Simulation summary

Sb₁₆Te₃ (space group R3̄m), +3% isotropic strain within the (0001) plane
functional: PBE+D3(BJ)
volume per atom: 31.0 Å^3/atom

Nb-W compound NbW₃ (space group Cmmm)
functional: PBEsol
average DOS within approximately ±0.2 eV of the Fermi level: 0.407 states/eV per atom
mean Fermi velocity ⟨vF⟩: 7.498 10⁵ m/s

cadmium zirconium titanium oxide (Cd₂ZrTiO₆) (space group P4/mmm)
functional: PBEsol
E_form: -2.15 eV per atom

ordered Ga₀.₅Al₁.₅O₃ (space group Cm), +2% isotropic strain within the (100) plane
functional: PBE
lattice parameter a: 11.88 Å
lattice constant b: 3.044 Å
c: 5.836 Å
D_calc: 4.011 g/cm³
average nearest-neighbour interatomic distance: 1.822 Å
smallest first-neighbour distance of gallium: 1.956 Å

cesium copper aluminum chloride (Cs₂CuAlCl₆) (space group P3̄m1)
functional: PET-OMAD-S (machine-learned potential)
elastic constant C11: 26.38 GPa
elastic constant C12: 11.31 GPa
elastic constant C13: 5.11 GPa
elastic constant C33: 46.44 GPa
elastic constant C44: -3.33 GPa

TaNbO5 (space group Pm), -2% uniaxial strain along [001]
functional: LDA
lattice parameter a: 3.807 Å
c: 6.577 Å
D_calc: 6.337 g/cm³
maximum distance from O to its first-shell neighbors: 2.206 Å
average lateral strain: 0.859 %

H₂InKO₂ (space group Amm2)
functional: SevenNet-l3i5 (machine-learned potential)
E_form: -1.02 eV per atom

hafnium vanadium molybdenum nitride (HfVMo₂N₄) (space group Pmm2)
functional: rSCAN
remark: doubtful: it includes the strain energy of another functional's geometry
E_form: -0.95 eV per atom

hafnium tantalum boride (HfTaB₂) (space group P4/mmm)
functional: r2SCAN
average DOS within approximately ±0.2 eV of the Fermi level: 0.298 states/eV per atom
mean Fermi velocity ⟨vF⟩: 8.280 10⁵ m/s

Sr2ZrTiO6 (space group Pmm2)
functional: PBEsol
volume per atom: 13.1 Å^3/atom

manganese gallium silver nitride (Mn₆GaAgN₂) (space group Fm3̄m)
functional: r2SCAN
average DOS within approximately ±0.2 eV of the Fermi level: 0.585 states/eV per atom
spin polarisation near the Fermi level: -31.70 %
maximum atom-resolved spin moment: 3.058 μ_B

ordered Hg₀.₅Zn₀.₅Se (space group P6₃mc)
functional: Stillinger-Weber (force field)
elastic constant C44: 17.46 GPa
VRH Poisson's ratio: 0.331
isotropic aggregate VP: 3.572 km s⁻¹
S-wave velocity of the polycrystalline material: 1.795 km s⁻¹
ΘD (elastic): 204.3 K

2H-Si₀.₅Ge₀.₅
functional: PBEsol
softest optical mode frequency at q = 0 (negative if unstable): 66.12 cm⁻¹

α-Ta2C (space group P-3m1), +2% biaxial strain in the (0001) plane
functional: SevenNet-0 (machine-learned potential)
softest optical mode frequency at q = 0 (negative if unstable): 119.7 cm⁻¹

MnP-type FeP (space group Pnma), +3% biaxial strain in the (010) plane
functional: SevenNet-l3i5 (machine-learned potential)
volume per atom: 11.4 Å^3/atom
experiment: unstrained FeP (Pnma): volume = 11.80 Å³/atom (diffraction)

MoSe₂Te₂W (space group P6̄m2)
functional: r2SCAN+rVV10
calculated direct band gap: 0.452 eV

Pt-Bi compound PtBi₄ (space group P4/nbm)
functional: r2SCAN
DOS at the Fermi level: 0.431 states/eV per atom

Ba₄KOSb₃ (space group I4/mcm)
functional: r2SCAN+D3(BJ)-ATM
elastic constant C33: 51.84 GPa
elastic constant C44: 20.44 GPa
VRH Poisson's ratio: 0.230
isotropic aggregate VP: 3.310 km s⁻¹
S-wave velocity of the polycrystalline material: 1.960 km s⁻¹
ΘD (elastic): 195.6 K

STaTe₃W (space group P3m1), at a pressure of 4 GPa
functional: rev-vdW-DF2
average DOS within approximately ±0.2 eV of the Fermi level: 0.833 states/eV per atom

PbSrTi2O6 (space group Fm-3m)
functional: LDA
remark: without LO-TO splitting
ω_max(Γ): 839 cm⁻¹

ruthenium mercury carbide (Ru₃HgC) (space group Pm3̄m), -3% axial strain along [110] at fixed cross-section
functional: r2SCAN
remark: doubtful
spin polarisation near the Fermi level: -13.29 %
maximum atom-resolved spin moment: 0.736 μ_B

Pb₆S₅Se (space group P3̄m1)
functional: PBEsol
volume per atom: 26.1 Å^3/atom

gallium mononitride (space group P6₃/mmc), at a pressure of 1.5 GPa
functional: r2SCAN+rVV10
lattice parameter a: 3.179 Å
c: 6.652 Å
D_calc: 4.777 g/cm³
average nearest-neighbour interatomic distance: 1.835 Å
average Ga-site bond length (3 nearest neighbors): 1.835 Å
experiment: GaN (wurtzite, P63mc) at ambient pressure: density = 6.15 g/cm³

SiO2 (space group P6222), -0.8% biaxial strain in the (10-10) plane
functional: Tersoff (force field)
volume per atom: 14.2 Å^3/atom
experiment: unstrained SiO2 (P6222): volume = 13.23 Å³/atom (diffraction)

HfZrTi2O8 (space group C222)
functional: SevenNet-0+D3(BJ) (machine-learned potential)
E_form: -3.26 eV per atom

ordered IrGe₀.₅Si₀.₅ (space group P2₁), -0.75% isotropic strain within the (001) plane
functional: PET-MAD-S 1.6 (machine-learned potential)
strain energy: 1.125 meV/atom
average of the two in-plane principal stresses (tension taken as positive): -1.785 GPa

AuSbS2 (space group R3m)
functional: vdW-DF
volume per atom: 28.1 Å^3/atom

C₂Si₃ (space group Cm)
functional: PBEsol
volume per atom: 11.9 Å^3/atom

ScY2AlO6 (space group R3)
functional: MACE-MPA-0 (machine-learned potential)
remark: without LO-TO splitting
ω_max(Γ): 621 cm⁻¹

Pb₄SSeTe₂ (space group R3m), +2% isotropic strain within the (0001) plane
functional: mBJ
directionally averaged hole effective mass (harmonic mean): 0.135 m_0

strontium hafnium bismuth antimonide (SrHfBi₂Sb₄) (space group P4/mmm)
functional: revPBE
remark: doubtful: the k-mesh, or the interpolation on it, may be too coarse
DOS at the Fermi level: 0.723 states/eV per atom

CGeSiSn (space group P3m1)
functional: PBEsol
volume per atom: 18.3 Å^3/atom